{"formula": "Cu4OCl2", "sg": "I4/mmm", "case": "under 3 GPa pressure", "xc": "PET-OMat-S (machine-learned potential)", "atomic volume [Å^3/atom]": 14}
{"formula": "WBC", "sg": "P-6m2", "xc": "LDA", "DOS within ~0.2 eV of E_F [states/eV per atom]": 0.519, "mean magnitude of the group velocity on the Fermi surface [10⁵ m/s]": 5.125}
{"formula": "SrNiOTe", "sg": "Cmcm", "case": "under 6 GPa pressure", "xc": "PBEsol", "lattice constant a [Å]": 4.277, "unit-cell edge length b [Å]": 18.34, "c-axis length [Å]": 3.818, "crystal density [g/cm^3]": 6.430, "nearest-neighbor distance averaged over all atoms [Å]": 2.185, "minimum first-shell distance around Sr [Å]": 2.481}
{"formula": "GdRu2Pb2", "sg": "I4/mmm", "xc": "PET-OMat-S (machine-learned potential)", "atomic volume [Å^3/atom]": 23}
{"formula": "L1₁-ordered PtCu", "case": "biaxially strained by +2% in the (0001) plane", "xc": "PBEsol", "DOS within ~0.2 eV of E_F [states/eV per atom]": 0.500, "mean magnitude of the group velocity on the Fermi surface [10⁵ m/s]": 6.401}
{"formula": "fluorite cadmium difluoride", "sg": "Fm-3m", "xc": "SevenNet-0 (machine-learned potential)", "remark": "without LO-TO splitting", "top zone-centre optical mode [cm⁻¹]": 274, "expt.": "highest zone-centre phonon = 315 cm⁻¹ (300 K, Raman scattering)"}
{"formula": "SnSrNb2O6", "sg": "P4/mmm", "xc": "MACE-MPA-0 (machine-learned potential)", "atomic volume [Å^3/atom]": 14}
{"formula": "GeSi2", "sg": "P-3m1", "case": "biaxially strained by -2% in the (0001) plane", "xc": "r²SCAN", "wavenumber of the lowest-lying optical phonon at the Brillouin zone centre (negative if imaginary) [cm⁻¹]": 76.80}
{"formula": "BaSrTi2O6 (BST 50/50)", "sg": "Amm2", "case": "biaxially strained by +1.5% in the (001) plane", "xc": "PBE", "energy difference ΔE with respect to the unstrained lattice [meV atom⁻¹]": 3.678, "direction-averaged in-plane stress σ_ip (positive for tension) [GPa]": 3.280}
{"formula": "Na2TaNbO6", "sg": "R3", "case": "+1.5% biaxial strain in the (0001) plane", "xc": "PBE", "wavenumber of the lowest-lying optical phonon at the Brillouin zone centre (negative if imaginary) [cm⁻¹]": 61.79}
{"formula": "WReO6", "sg": "P4/mmm", "case": "under 9 GPa pressure", "xc": "PBEsol", "DOS at the Fermi level [states/eV per atom]": 0.159}
{"formula": "V2WCN2", "sg": "Amm2", "case": "biaxially strained by +4.5% in the (001) plane", "xc": "r²SCAN", "remark": "doubtful", "DOS within ~0.2 eV of E_F [states/eV per atom]": 0.090}
{"formula": "ZrSiO4 (zirconium(IV) silicate)", "sg": "P2/c", "xc": "r²SCAN+SOC", "computed band gap [eV]": 4.0, "expt.": "ZrSiO4 (amorphous): band gap = 6.0 eV"}
{"formula": "Ga3AlAs4", "sg": "Amm2", "xc": "PBE", "atomic volume [Å^3/atom]": 24}
{"formula": "Co5Ge2Si3", "sg": "P4/mmm", "case": "biaxially strained by +0.5% in the (001) plane", "xc": "PBE", "atomic volume [Å^3/atom]": 12}
{"formula": "Al3PAs2", "sg": "Imm2", "case": "under 6 GPa pressure", "xc": "GFN1-xTB (tight binding)", "remark": "without LO-TO splitting", "top zone-centre optical mode [cm⁻¹]": 463}
{"formula": "SnSi3O8", "sg": "C2", "xc": "HSE06@PBE", "computed E_g^dir [eV]": 5.418}
{"formula": "Cu2NiSn", "sg": "Amm2", "case": "-1.2% uniaxial strain parallel to [010]", "xc": "PBEsol", "computed band gap [eV]": 0.0}
{"formula": "Al4Se3S", "sg": "P3m1", "case": "+0.5% uniaxial strain along [11-20]", "xc": "PBE+D3(BJ)", "wavenumber of the lowest-lying optical phonon at the Brillouin zone centre (negative if imaginary) [cm⁻¹]": 21.58, "direction-averaged optical dielectric constant": 6.539}
{"formula": "SnSc2Te4", "sg": "R-3m", "xc": "LDA", "remark": "doubtful: the gap is so narrow that the bands may be crossed or inverted", "computed band gap [eV]": 0.1}
{"formula": "AlB7N8", "sg": "Cmm2", "case": "-3% uniaxial deformation along [001], cell otherwise fixed", "xc": "PBE+D3(BJ)", "nearest-neighbor distance averaged over all atoms [Å]": 1.441, "minimum first-shell distance around N [Å]": 1.370, "maximum distance from N to its first-shell neighbors [Å]": 1.482}
{"formula": "TaNbO4", "sg": "Cmmm", "xc": "PBE", "maximum distance from Nb to its first-shell neighbors [Å]": 2.089}
{"formula": "Co9Ag2Cu", "sg": "Pm", "xc": "PBEsol", "lattice constant a [Å]": 6.008, "unit-cell edge length b [Å]": 2.546, "c-axis length [Å]": 9.428, "crystal density [g/cm^3]": 9.688, "nearest-neighbor distance averaged over all atoms [Å]": 2.421, "β (conventional cell) [deg]": 105.8}
{"formula": "MgZn2O3", "sg": "P3m1", "xc": "PBEsol", "computed E_g^dir [eV]": 1.140, "expt.": "MgZn2O3 (alloy, P63mc): band gap = 3.99 eV (film, optical transmission)"}
{"formula": "SrAgNiAs2", "sg": "I-4m2", "case": "biaxially strained by +1% in the (001) plane", "xc": "MACE-MPA-0 (machine-learned potential)", "wavenumber of the lowest-lying optical phonon at the Brillouin zone centre (negative if imaginary) [cm⁻¹]": -41.41}
{"formula": "KBiZr2Se6", "sg": "P4/mmm", "xc": "PBEsol", "remark": "doubtful: it includes the strain energy of another functional's geometry", "ΔH_f [eV/atom]": -0.9}
{"formula": "Li2ZnHfH8", "sg": "P-1", "case": "under 5 GPa pressure", "xc": "PBE", "computed band gap [eV]": 1.9}
{"formula": "MgCd3Zn3O7", "sg": "Cm", "xc": "PBE", "lattice constant a [Å]": 14.88, "unit-cell edge length b [Å]": 3.400, "c-axis length [Å]": 8.404, "crystal density [g/cm^3]": 5.619, "nearest-neighbor distance averaged over all atoms [Å]": 2.058, "β (conventional cell) [deg]": 111.5}
{"formula": "Au (gold)", "sg": "Fm-3m", "xc": "r²SCAN+D3(BJ)", "DOS within ~0.2 eV of E_F [states/eV per atom]": 0.268, "mean magnitude of the group velocity on the Fermi surface [10⁵ m/s]": 14.30, "Hill-averaged shear modulus G_H [GPa]": 21.92, "Young's modulus (Voigt–Reuss–Hill average) [GPa]": 63.01, "elastic modulus C11 [GPa]": 184.0, "elastic modulus C12 [GPa]": 159.1, "expt.": "shear modulus = 29 GPa, Young's modulus = 78.5 GPa (300 K), C11 = 192.9 GPa (single crystal), C12 = 163.1 GPa (fcc, 298 K)"}
{"formula": "GaSc5N6", "sg": "Amm2", "case": "biaxially strained by -1.5% in the (001) plane", "xc": "r²SCAN", "conduction-band effective mass [m_e]": 0.51}
{"formula": "KLiTaNbO6", "sg": "R3", "xc": "PBE", "computed E_g^dir [eV]": 2.644}
{"formula": "K2PdCl4", "sg": "P4/mmm", "xc": "HSE06@PBE", "computed band gap [eV]": 3.1, "expt.": "optical gap = 1.83 eV (single crystal, 8 K, optical absorption)"}